Calculated properties

PaSc2Rb3S6 [C2/m, No. 12] / r²SCAN+rVV10 / states at the Fermi level per eV per atom of its element (Sc 3d) 1.25 / states at the Fermi level per eV per atom of its element (Pa 6d) 0.58 / states at the Fermi level per eV per atom of its element (Pa 5f) 1.49 / states at the Fermi level per eV per atom of its element (S 3p) 0.048
SrNi10P6 [Cmce] / r2SCAN meta-GGA / volume 13.0 Å³/atom [measured: volume 13.43 Å³/atom (diffraction)]
C12H8F3N3O [P-1, No. 2] / r²SCAN+rVV10 / nearest neighbours (H–N) 1.02 Å / nearest neighbours (C–H) 1.08 Å / nearest neighbours (C–O) 1.23 Å / nearest neighbours (C–N) 1.33 Å / nearest neighbours (C–F) 1.34 Å / nearest neighbours (C–C) 1.38 Å
TiTlLiF6 [P312, No. 149] / r2SCAN meta-GGA / gap slope with pressure -180 meV/GPa / theoretical gap slope with log volume 5.66 eV / theoretical least direct gap slope with log volume 5.53 eV / hydrostatic bulk modulus 31.4 GPa
VTa2O6 [P-31m, No. 162] / r²SCAN+U / energy above hull 88 meV/atom / density 7.96 g/cm³ / formation energy with spin-orbit coupling -2.941 eV/atom
Co3Nb2Ge [P6_3/mmc, No. 194] / r2SCAN meta-GGA / plasma frequency 3.07 eV / rms Fermi velocity 2.87 ×10⁵ m/s / resistivity times mean free path 15.8 ×10⁻¹⁶ Ω m² / lowest plasma frequency 2.44 eV / highest plasma frequency 4.05 eV / resistivity times mean free path along best axis 9.26 ×10⁻¹⁶ Ω m²
Cu2Pd5Hf [I4/mmm, No. 139] / r2SCAN meta-GGA / interband ε2 (3 eV) 14 / interband ε2 (5 eV) 6.7
SnBa2Se3F2 [Pnma, No. 62] / r²SCAN+rVV10 / electron effective mass 1.30 m_e